DFT results

Crystal & Symmetry & System & Theory & Remark & Result & measured \\
\hline
Zr3Si & P42/n & dilute Mn solute & r²SCAN & - & Zr-site substitutional solution enthalpy of Mn 0.60 eV; enthalpy of solution of Mn substituting for Zr at the solubility limit 0.86 eV; relaxation volume of Mn on the Zr site -6.7 Å3; binding energy between a vacancy and substitutional manganese on the zirconium site 0.37 eV & - \\
orthorhombic K₂CaBr₄ & Pbam & - & HSE06 & - & theoretical minimum direct band gap 5.59 eV & - \\
Ta2P4O15 & P21 & - & r²SCAN & - & magnetic moment 0.00 Bohr magnetons per atom & - \\
tetragonal Sm₅Zn₄In & P4/mmm & - & r²SCAN & - & V/N 24.6 Å^3/atom & - \\
monoclinic Cu₂Al₂Se₃S(110) surface & C2 & - & r2SCAN+rVV10 & from the mean of two faces 0.5 eV apart & E_vac − E_CBM (semilocal DFT) 3.71 eV; semilocal ionization energy 5.40 eV & - \\
rhombohedral MgIn₂N₂ & R-3m & carriers: electrons & HSE06 with spin-orbit coupling where it matters, at 300 K & - & electron density-of-states effective mass (HSE06) 0.12 m₀ & - \\
cubic ordered Mg₀.₇₅Hg₀.₂₅Te & P-43m & - & r2SCAN+rVV10 & - & crystal elongation from the Wulff construction 1; ECS flatness 1; area fraction of the dominant facet family in the Wulff shape 76 %; average surface energy of the equilibrium crystal shape 0.423 J/m^2; nanoparticle formation energy (size 5 nm) -0.688 eV per atom; Wadell sphericity of the Wulff polyhedron 0.94 & - \\
monoclinic MoRh₁₆Pt₇(010) surface & Cm & - & r²SCAN & - & E_surf 2.51 J/m^2 & - \\
tetragonal Pr₂MgGe₂ & P4/mbm & - & r²SCAN & - & V/N 25.1 Å^3/atom & volume = 24.42 Å³/atom (diffraction) \\
hexagonal NaLaSb & P6₃/mmc & - & r²SCAN & - & density ρ 5.19 g cm⁻³; decomposition energy ΔE_d (compound minus competing phases) 149 meV/atom; cohesive energy 3.39 eV per atom; D(E_F) 0.76 per eV per atom & - \\
monoclinic HgIn₄Te₃ & P2₁/m & - & HSE06 & - & theoretical bandgap energy 0.00 eV & - \\
hexagonal Ta₂Fe₃Ge & P6₃/mmc & - & r2SCAN+rVV10 & - & G-modulus 110 GPa; modulus of elasticity 278 GPa & - \\
tetragonal Sr₃Al₂O₆ & I4/mmm & - & DD-RSH-CAM with spin-orbit coupling & - & theoretical bandgap energy 5.29 eV & Sr3Al2O6 (Pa-3): band gap = 6.3 eV \\
tetragonal LaAgTiO₄ & P4/nmm & - & r2SCAN+rVV10 & - & V/N 13.2 Å^3/atom & volume = 13.31 Å³/atom (diffraction) \\
orthorhombic Li₂Sr₃Sn₅ & Cmcm & - & r²SCAN & - & formation energy -0.62 eV per atom & - \\
Ca3SbBO3 & P63/mmc & - & G0W0 with the Bethe-Salpeter equation (from r2SCAN) & - & lowest direct exciton energy (G0W0+BSE) 3.42 eV; theoretical exciton binding energy included in the optical gap 0.45 eV & - \\
triclinic CsHg₄Ga₅Se₁₂ & P1 & - & HSE06 & - & theoretical bandgap energy 1.76 eV & - \\
orthorhombic antiperovskite Ca₃GeO & Pnma & - & HSE06 with spin-orbit coupling & - & HSE06 band gap including spin-orbit coupling 0.63 eV; HSE06 valence-band split-off energy 0.168 eV; VB-edge spin splitting Δ_v from HSE06 0.000 meV; linear-in-k spin-splitting parameter of the valence band edge from HSE06 0.00 eV Å; Rashba character of the spin texture around the valence band maximum in HSE06 0.00 %; HSE06 spin splitting at the conduction band minimum 0.000 meV & Ca3GeO (Imma): band gap = 0.8 eV (powder, diffuse reflectance) \\
hexagonal AuCN & P6mm & - & r2SCAN+rVV10 & - & formation energy 0.38 eV per atom & - \\
α-KHF2 & I4/mcm & - & r2SCAN+rVV10 & - & V/N 12.9 Å^3/atom & volume = 13.68 Å³/atom (diffraction) \\
trigonal Sc₃₅FeSb₁₈P₁₈ & P3m1 & - & PBEsol & - & density ρ 4.84 g cm⁻³; decomposition energy ΔE_d (compound minus competing phases) 41 meV/atom; D(E_F) 0.47 per eV per atom & - \\
rhombohedral ZnInAsS(11-20) surface & R3m & - & r2SCAN+rVV10 & - & E_surf 0.50 J/m^2 & - \\
hexagonal ZrCo₅Si₃ & P6₃/m & - & r²SCAN & - & G-modulus 105 GPa; modulus of elasticity 271 GPa & - \\
rhombohedral LuBi₇Cd₁₆Sb₈O₄₈ & R3 & - & r2SCANh & - & theoretical bandgap energy 3.29 eV & - \\
orthorhombic Mg₃WN₄ & Pmn2₁ & - & HSE06 & - & Heyd–Scuseria–Ernzerhof (HSE06) bulk modulus B 131 GPa; elastic shear modulus μ at the HSE06 level 63 GPa; elastic modulus E at the HSE06 level 162 GPa & - \\
Fe5Pt & Cmmm & - & r²SCAN & - & formation energy -0.16 eV per atom & - \\
monoclinic Cs₃RbEu₄Mo₈O₃₂ & C2 & - & r²SCAN & the magnetic order is undecided & max. atomic moment 5.93 Bohr magnetons; spontaneous magnetization 0.36 T; energetic preference for ferromagnetism over the lowest-lying alternative ordering 0.0 meV per magnetic atom & - \\
SnSi2O6 & C2/c & interstitial P & r2SCAN, against HSE06's band edges & - & E_C − E_D 1.75 eV; acceptor charge transition level referenced to the VBM 4.39 eV; trap depth of the deepest defect level, relative to the nearest band edge 2.50 eV & - \\
orthorhombic MgP₂ & Pna2₁ & - & DD-r2SCANH & - & theoretical bandgap energy 2.29 eV & - \\
Ba3Mg8Cd(PO4)8 & P-3 & - & r2SCAN0 & - & V/N 14.0 Å^3/atom & - \\
trigonal Sc₉Ga₃O₂ & P-3m1 & - & r²SCAN & - & crystal elongation from the Wulff construction 1.02; ECS flatness 1; average surface energy of the equilibrium crystal shape 1.32 J/m^2; nanoparticle formation energy (size 5 nm) -1.082 eV per atom; Wadell sphericity of the Wulff polyhedron 0.96 & - \\
monoclinic Na₂SnTeO₆ & P2₁/c & - & HSE06 & - & theoretical minimum direct band gap 3.03 eV; theoretical fundamental gap including spin–orbit effects 3.03 eV; density ρ 5.67 g cm⁻³; decomposition energy ΔE_d (compound minus competing phases) 64 meV/atom & - \\